Computed values

crystal	symmetry	theory	average volume per atom [Å^3/atom]	experiment
TmAcO₃	Pnma	r²SCAN	15.4	-
Ta₂CoSi₂	C2/m	r2SCAN+rVV10	13.8	-
Zr₁₀In₃Sb₃	P6̄2m	r²SCAN	22.7	-
Mg₅SbI₄	I4/m	r2SCAN+rVV10	29.9	-
molybdenum trichloride (MoCl₃)	P6₃/mcm	r2SCAN+U+rVV10	25.5	MoCl3 (C2/c): volume 22.32 Å³/atom (diffraction)
ordered Ga₀.₅Al₀.₅Sb	I4̄2d	r2SCAN+rVV10	28.8	-
LaBi2O4Cl	P4/mmm	HSE06	17.9	-
Hg₂CdSe₂S	Cmc2₁	r2SCAN+rVV10	27.6	-
Cu₃O₂	R3̄m	r²SCAN	12.6	-
K2BaCdP2	Pmc21	r²SCAN	28.8	-
β-copper tetraborate	-	r2SCAN+U	7.5	-
YAlCO	P6₃mc	rev-vdW-DF2	13.4	-
Sc2PtSn	Fm-3m	r²SCAN	20.1	-
BiSbTeSe₂	R3m	HSE06+D3	27.8	-
PtSnTe	P213	r²SCAN	23.4	-
anti-Th3P4-type Tb₄Bi₃	-	r2SCAN+rVV10	29.3	-
LaMg₄Ni	P6̄2m	r²SCAN	22.7	-
CdGa₉Sb₉Se	R3m	HSE06+D3	27.6	-
NiGeO₃	R3̄	r2SCAN+U	9.6	-
monoclinic indium germanate	-	r2SCAN+rVV10	12.9	volume 12.54 Å³/atom (diffraction)
Au3Hg7	Im-3m	r²SCAN	23.7	-
ScIrSi2	Pnma	r²SCAN	16.7	-
Y₄CuTe₈	Pc	r2SCAN+rVV10	29.2	-
monoclinic Nb6C5	C2/m	r²SCAN	12.2	volume 12.00 Å³/atom (diffraction)